Computed values

| Crystal | Space group | Functional | Remark | Result | expt. |
|---|---|---|---|---|---|
| H$_2$Mg$_7$O$_{16}$Si$_4$ | C2 | r2SCAN meta-GGA | - | aggregate shear modulus 98.2 GPa; polycrystalline elastic modulus E 242 GPa | - |
| BaCuSeF | P4/nmm | HSE06+D3 | - | enthalpy of formation -2.29 eV/atom | - |
| rutile zinc fluoride | - | SCAN | - | enthalpy of formation -2.57 eV/atom | formation enthalpy = -764.4 kJ/mol (298 K, fluorine bomb calorimetry) |
| orthorhombic silver chromate | - | HSE06+D3 | D3 may have made this false | cell length a 10.053 angstrom; unit cell dimension b 6.909 angstrom; lattice constant c 5.532 angstrom | a = 10.063, b = 7.029, c = 5.54 Å (diffraction, on the paper's own axes) |
| cubic thallium manganese chloride | - | rev-vdW-DF2 | - | computed E$_g$ 2.35 eV | - |
| Bi$_2$CaMg$_2$ | P$\bar{3}$m1 | optB86b-vdW | - | cell length a 4.748 angstrom; lattice constant c 7.624 angstrom | a = 4.724, c = 7.651 Å (173 K, diffraction) |
| Mn$_3$O$_8$Ta$_2$ | I4$_1$/a | vdW-DF3-opt2 | - | enthalpy of formation -2.32 eV/atom | - |
| Cs$_2$P$_2$Se$_6$Sn | P2$_1$/c | RPBE | it relaxed far from the starting structure | V/N 41.1 Å^3/atom | volume = 32.97 Å³/atom (293 K, diffraction) |
| AgIn$_3$K$_2$Se$_6$ | C2/c | optB88-vdW | - | V/N 30.7 Å^3/atom | volume = 29.69 Å³/atom (293 K, diffraction) |
| diamond (carbon) | - | optB86b-vdW | - | elastic constant C$_{33}$ 1052 GPa; elastic constant C$_{44}$ 561 GPa; elastic constant C$_{66}$ 561 GPa | C44 = 578 GPa (diamond, single crystal, 298 K) |
| B2 GaRu | Pm$\bar{3}$m | r²SCAN+D3 | - | net spin moment 0.00 Bohr magnetons per atom | - |
| cobalt disulfide | Pa$\bar{3}$ | HSE06+D3 | - | net spin moment 0.33 Bohr magnetons per atom | saturation moment per atom = 0.27 μB (pyrite) |
| orthorhombic zinc monoantimonide | Pbca | B3LYP | - | V/N 26.3 Å^3/atom | volume = 24.41 Å³/atom (diffraction) |
| marcasite FeTe2 | Pnnm | r2SCAN meta-GGA | - | enthalpy of formation -0.07 eV/atom | formation enthalpy = -17.2 kcal/mol (298 K) |
| Pb | Fm-3m | AM05 | - | elastic constant C$_{33}$ 54.0 GPa; elastic constant C$_{44}$ 20.1 GPa; elastic constant C$_{66}$ 20.1 GPa | C44 = 14.9 GPa (single crystal, 298 K, adiabatic) |
| KAl3(SO4)2(OH)6 | R-3m | GGA-PBEsol | - | aggregate shear modulus 51.0 GPa; polycrystalline elastic modulus E 120 GPa; isotropic Poisson ratio ν 0.179; elastic constant C$_{11}$ 183 GPa; elastic constant C$_{12}$ 45.9 GPa; elastic constant C$_{13}$ 24.4 GPa | - |